Al<sub>3</sub>GaIn<sub>2</sub>N<sub>6</sub> in P31m, No. 157 by DFT-LDA -> calculated energy gap 1.46 eV
GeMnSc<sub>2</sub>Te<sub>5</sub> in P3m1, No. 156, neutral manganese monovacancy (VMn), cell size N<sub>atoms</sub> = 36 by rev-vdW-DF2 (remark: doubtful: the moment doesn't fit the electron count, so bands are partly filled on this k-mesh) -> net μ<sub>spin</sub> per cell 13.65 μB, maximum spin magnetic moment on a single atom 4.068 μB
In<sub>6</sub>SSe<sub>4</sub>Te in Cm, No. 8, two-dimensional (2D) nanosheet, 2-layer stack by PBE+D3(BJ) (remark: doubtful) -> valence band maximum below the vacuum level 5.46 eV
kesterite CZTS, aluminum incorporated on the tin sublattice (AlSn), 1 out of 4 by DFT (PBE) -> a-axis length 5.433 angstrom, c lattice constant 10.90 angstrom, average distance from the impurity site to the 4 nearest atoms 2.299 angstrom, change in cell volume per atom -1.900 %
scheelite-type silver perrhenate (001) surface, 11.6 Å thin film by r2SCAN meta-GGA -> E<sub>surf</sub> 0.29 J/m^2
C54-titanium disilicide, neutral titanium monovacancy (VTi), Si-rich limit, 36-atom supercell by DFT (PBEsol) -> E<sub>f</sub> 2.11 eV
CoMo<sub>2</sub>S<sub>4</sub> in C2/m, No. 12 by DFT (PBE) -> a-axis length 12.38 angstrom, cell parameter along the b axis 3.203 angstrom, c lattice constant 5.921 angstrom, crystal density 5.909 g/cm^3, average nearest-neighbor distance ⟨d<sub>NN</sub>⟩ 2.332 angstrom, cell angle beta (conventional cell) 114.8 deg; vs experimental value: a = 13.091, b = 3.277, c = 5.897 Å (diffraction, on the paper's own axes)
F<sub>6</sub>VZr in I4/mmm, No. 139 by RPBE -> maximum spin magnetic moment on a single atom 2.628 μB
TaCd3 in P4/mmm, under +0.5% of biaxial strain in the (001) plane by WC -> electronic density of states near the Fermi level (within about 0.4 eV) 0.387 states/eV per atom
caesium oxide in Pnnm, No. 58 by DFT-LDA -> calculated max. energy gap near E<sub>F</sub> 0.879 eV, calculated HOMO-LUMO gap 0.879 eV; vs experimental value: Cs2O (R-3m): band gap = 2.0 eV (approximate)
rock-salt lutetium bismuthide by DFT-LDA (remark: doubtful: it includes the strain energy of another functional's geometry) -> heat of formation -0.77 eV atom⁻¹
fcc zirconium (001) surface, 11.3 Å thin film by DFT (PBE) -> work function φ 3.83 eV; vs experimental value: Zr (P63/mmc): work function = 4.05 eV (thermionic)
Ga5PAs4 in Cm, neutral As vacancy (site 1 of 4), 30-atom cell by r2SCAN+D3(BJ) -> calculated HOMO-LUMO gap 0.000 eV
rock-salt lead(II) sulfide (001) surface, 14.6 Å thin film by HSE06 hybrid DFT -> valence band maximum below the vacuum level 4.40 eV; vs experimental value: PbS (Fm-3m): ionisation energy = 5 eV (photoemission threshold)
Cd<sub>2</sub>Te<sub>3</sub>Zn (100) surface in I-4m2, No. 119, 6.9 Å thin film by DFT (PBE) -> valence band maximum below the vacuum level 5.23 eV
NbCo2Al in P4/mmm, (110) surface, 5.9 Å film by DFT (PBEsol) -> electronic density of states near the Fermi level (within about 0.2 eV) 0.800 states/eV per atom